{"compound": "In2GaAlAs4", "space_group": "Pmm2, No. 25", "method": "PET-MAD-S 1.6+D3(BJ) (machine-learned potential)", "elastic Debye temperature [K]": 280.8}
{"compound": "monoclinic hafnium(IV) oxide", "method": "MACE-MPA-0+D3(BJ) (machine-learned potential)", "elastic Debye temperature [K]": 438.7, "observed": "Debye temperature = 484 K (polycrystal, from elastic constants, from sonic-resonance elastic moduli)"}
{"compound": "KLiTa2O6", "space_group": "Cmmm, No. 65", "method": "DFT-PBE", "elastic Debye temperature [K]": 563.5}
{"compound": "AgSn3", "space_group": "P-6m2, No. 187", "method": "DFT-PBE", "elastic Debye temperature [K]": 123.9}
{"compound": "6H-zinc monoselenide", "system": "input structure in space group P63mc", "method": "DFT-PBEsol", "elastic Debye temperature [K]": 273.8, "observed": "ZnSe (F-43m): Debye temperature = 270 K (calorimetric, T to 0 limit, from fit to heat capacity data)"}
{"compound": "InAlAs2", "space_group": "P3m1, No. 156", "method": "DFT-r2SCAN", "elastic Debye temperature [K]": 306.0}
{"compound": "Mg3Zn5Te8", "space_group": "Pm, No. 6", "method": "PET-MAD-S 1.6 (machine-learned potential)", "elastic Debye temperature [K]": 207.7}
{"compound": "InAu7O4", "space_group": "C2/m", "method": "DFT-r2SCAN", "elastic Debye temperature [K]": 82.58}